Simulation summary

crystal, symmetry, case, functional, average volume per atom [Å³/atom], expt.
KCN, Pmmn, -, GGA-PBE, 24, -
NaTiH4, P4/mmm, -, r²SCAN, 9, -
RhSb2, P21/c, -, GGA-PBE, 23, volume 21.58 Å³/atom (diffraction)
KGeBr3, P213, -, r2SCAN+rVV10, 36, -
CaOs2Si2, I4/mmm, -, r²SCAN, 17, -
Ba4Bi2O, I4mm, -, GGA-PBE, 38, -
K3Sc3Zr2O10, Cm, -, r2SCAN+rVV10, 15, -
Na2NbPdAs2, Pccm, -, r²SCAN, 21, -
LiHo(CN2)2, Pbcn, -, r2SCAN+rVV10, 13, -
KVO3, R-3, -, r²SCAN, 18, KVO3 (Pbcm): volume 15.87 Å³/atom (diffraction)
nichromite (NiCr2O4), -, -, r²SCAN, 10, "volume 10.24 Å³/atom (302 K, diffraction)"
La6OsInPb, Immm, -, r²SCAN, 33, -
TiCoGeH, P4/nmm, -, r²SCAN, 11, -
Na5Au3, I4/mcm, -, r²SCAN, 23, -
Gd3Ru2Ge3, Cmcm, -, r²SCAN, 21, -
YCu5S4, P-1, no spin, GGA-PBE, 17, -
BaMgTiO4, P63, -, r²SCAN, 17, -
Ca2HgTeO6, P-1, -, r²SCAN, 14, -
PaN2, Fddd, -, GGA-PBEsol, 13, -
RbBiO3, Cmcm, -, r2SCAN+rVV10, 16, -
β-Li3PO4, -, -, r²SCAN, 10, volume 9.72 Å³/atom (diffraction)
W3MnB4, Amm2, -, r²SCAN, 10, -
Tm3AuN, Pm-3m, -, r²SCAN, 20, -
Li3Fe3Sb2O12, P1, -, r²SCAN, 10, -